Crystal & Space group & Case & measured & Method & Remark & Average volume per atom [Å^3/atom] \\
\hline
NiAs-type MoN & P63/mmc & - & MoN (P63mc): volume = 10.01 Å³/atom (diffraction) & PBE+D3(BJ) & - & 10 \\
Cu$_2$ZnO$_4$ & I4$_1$/amd & -1% equibiaxial strain in (110) & - & CHGNet 0.3.0 (machine-learned potential) & - & 11 \\
InGaAl2O6 & R3 & +0.8% uniaxial strain along [0001] & - & SevenNet-l3i5 (machine-learned potential) & - & 10 \\
ScBN$_2$ & P$\bar{6}$2m & - & - & LDA & - & 10 \\
HfZrSi$_2$O$_8$ & I$\bar{4}$m2 & - & - & SevenNet-0+D3(BJ) (machine-learned potential) & - & 11 \\
GaAl2AsSb2 & P3m1 & - & - & PET-MAD-S 1.6 (machine-learned potential) & - & 27 \\
Sc & Im-3m & - & Sc (P63/mmc): volume = 25.00 Å³/atom (diffraction) & r2SCAN & - & 25 \\
Ta$_5$C$_2$N$_3$ & R$\bar{3}$m & under 8 GPa & - & r2SCAN & - & 11 \\
Ti$_3$V$_3$C$_2$N$_4$ & C2/m & -2.4% equibiaxial strain in (001) & - & PET-OMat-S (machine-learned potential) & - & 9 \\
ZrTi3O8 & C222 & +1.2% biaxial strain in the (100) plane & - & PBEsol & - & 12 \\
chalcopyrite AgAlTe$_2$ & - & +1.5% [100] uniaxial strain & unstrained AgAlTe2 (I-42d): volume = 29.31 Å³/atom (diffraction) & PET-OMAD-S (machine-learned potential) & - & 30 \\
AgCoO$_2$ & R$\bar{3}$m & - & - & CHGNet 0.3.0+D3(BJ) (machine-learned potential) & - & 11 \\
In$_2$Ga$_2$SSe$_3$ & P3m1 & -1% [11$\bar{2}$0] uniaxial strain & - & PBE+D3(BJ) & - & 26 \\
TaNbAsP & Cm & +0.75% uniaxial strain along [010] & - & PET-OMAD-S (machine-learned potential) & - & 16 \\
SnSiC$_2$ & P3m1 & -1% [0001] uniaxial strain & - & PET-MAD-S 1.6+D3(BJ) (machine-learned potential) & - & 13 \\
Zr$_6$CoAlSb & P$\bar{6}$2c & - & - & MACE-MPA-0 (machine-learned potential) & doubtful: it relaxed to a cell whose proportions differ from the given one's by over 8% & 21 \\
GaBPAs & P3m1 & -1.6% biaxial strain in the (0001) plane & - & PBEsol & - & 16 \\
TaS & P-6m2 & - & - & r2SCAN & - & 15 \\
CrMn$_2$Si & Fm$\bar{3}$m & - & - & PBEsol & - & 11 \\
CSi$_3$ & P3m1 & - & - & PBE & - & 15 \\
Ag$_2$CuSn & P3m1 & - & - & PBEsol & - & 18 \\
FeNiP & P$\bar{6}$2m & - & - & PBEsol & - & 11 \\
Sn & P6$_3$/mmc & - & Sn (I41/amd): volume = 27.06 Å³/atom (298 K, diffraction) & LAK & - & 38 \\
GaTaC$_2$ & R3m & - & - & r2SCAN+rVV10 & - & 13 \\
ZrSnO$_4$ & P$\bar{3}$m1 & +1.5% equibiaxial strain in (0001) & - & PET-OMat-S+D3(BJ) (machine-learned potential) & - & 14 \\
PbTeO$_3$ & P2$_1$/m & -1% [010] uniaxial strain & unstrained PbTeO3 (C2/c): volume = 17.79 Å³/atom (diffraction) & PBEsol & - & 17 \\
GeSi$_3$C$_4$ & Cm & - & - & AM05 & - & 11 \\
GaAlSb2 & P-4m2 & - & - & PET-MAD-S 1.6 (machine-learned potential) & - & 29 \\
CuZr & Cm & +0.8% [100] uniaxial strain & - & MACE-MPA-0 (machine-learned potential) & - & 18 \\
PbHgSSe & R3m & - & - & rev-vdW-DF2 & - & 32 \\
InAlO$_3$ & I4/mcm & - & - & MACE-MPA-0 (machine-learned potential) & - & 10 \\
WFe$_2$Al & Fm$\bar{3}$m & - & - & PBE & not the ground state & 13 \\